Computed values

| Formula | Space group | Case | experiment | Theory | Result |
|---|---|---|---|---|---|
| orthorhombic GeSi2O6 | C222 | -1.5% [001] uniaxial strain | - | DFT (LDA) | energy relative to the unstrained cell 0.770 meV/atom; uniaxial stress, positive in tension -1.053 GPa |
| tetragonal Ga4PAs3 | P-4m2 | - | Ga4PAs3 (alloy, F-43m): band gap = 1.72 eV (film, photoluminescence) | WC | theoretical band gap 0.7 eV |